First-principles data

Within an estimate of Ce³⁺'s light (PBEsol ΔSCF and a learned potential's force constants, scaled to measurement), vimsite (calcium metaborate dihydrate) is found to have an estimated photon energy of 5d → 4f emission from trivalent cerium of 3.50 eV.

SrCa<sub>2</sub>GeI<sub>2</sub> [F222] was studied in r2SCAN+rVV10, where its cell volume per atom equals 34.3 Å³/atom.

Within DFT (r2SCAN), ScTi<sub>3</sub>Ni<sub>3</sub>Pt<sub>9</sub> [P4/mmm] is found to have a net magnetic moment μ of 0.00 μB/atom.

Within DFT (r2SCAN), LiCa<sub>3</sub>CoO<sub>6</sub> [R-3c] is found to have a net magnetic moment μ of 0.18 μB/atom.